## CsCl-type WTa
EAM (force field) results
Voigt–Reuss–Hill shear modulus: 103.2 GPa
Young's modulus (Voigt–Reuss–Hill average): 271.1 GPa
structural energy difference relative to the Imma form: 22.61 meV per atom
νH: 0.314
longitudinal sound speed in the polycrystalline material: 4.590 km s⁻¹
S-wave velocity of the polycrystalline material: 2.390 km s⁻¹

## Zn4SnSiO8 in I-4
SevenNet-0 (machine-learned potential) results
remark: without LO-TO splitting
highest Γ-point phonon frequency: 821 cm⁻¹

## rhombohedral ZnCdO₂ in No. 160
LDA results
remark: doubtful: the gap is so narrow that the bands may be crossed or inverted
calculated direct band gap: 0.030 eV

## hexagonal dinickel silicide
GFN1-xTB (tight binding) results
average volume per atom: 12.7 A^3/atom
experiment: volume 10.22 Å³/atom (diffraction)